Simulation summary

crystal; space group; system; method; remark; result; experiment
PtY2O2; I4/mmm, No. 139; -; HSE; doubtful; density of states within about 0.2 eV of the Fermi energy 0.051 states/eV per atom; -
HgBa4; I4/m, No. 87; -; r²SCAN; -; "crystal density 4.749 g/cm³; mean NN distance 3.559 Å; unit-cell parameter a 11.08 Å; unit cell dimension c 4.275 Å; average nearest-neighbor distance at the 8-coordinate Hg site 3.559 Å"; -
AlSc5N6; P2/m, No. 10; -; r²SCAN; -; "unit-cell parameter a 5.437 Å; unit-cell edge length b 3.133 Å; unit cell dimension c 7.672 Å; crystal density 4.266 g/cm³; mean NN distance 2.193 Å; lattice angle β of the conventional cell 90.26 degrees"; -
BiTl2CsF6; R3, No. 146; -; HISS+SOC; -; "calculated minimum vertical band gap 5.684 eV; hole effective mass (harmonic mean over directions) 2.696 m_e"; -
V2PtS4Se2; C2/m, No. 12; -; HSE06+D3(BJ); -; calculated energy gap 0.00 eV; -
Si5Sn; I-4m2, No. 119; -; vdW-DF3-opt2; doubtful: the gap is so narrow that the bands may be inverted; hole effective mass (harmonic mean over directions) 0.183 m_e; -
InAl3Zn2Sc6; I4mm, No. 107; -; GGA-PBEsol; -; ΔHf -0.45 eV/atom; -
aluminium phosphide; P42/mnm, No. 136; -3% axial strain in the [001] direction; evGW@r2SCAN; -; calculated energy gap 2.80 eV; unstrained AlP (F-43m): band gap = 2.45 eV (300 K, indirect absorption edge)
NbLaCa2O6; C2/m, No. 12; -; r²SCAN; -; volume 14.3 Å^3/atom; -
2H-vanadium ditelluride; -; -; HSE; -; magnetization M 0.33 Bohr magnetons per atom; -
costibite CoSbS; Pmn21; -; MACE-MPA-0 (machine-learned potential); -; ΔHf -0.35 eV/atom; -
ScGa5InSb7; R3m, No. 160; -; HSE; -; "calculated minimum vertical band gap 0.678 eV; hole effective mass (harmonic mean over directions) 0.189 m_e"; -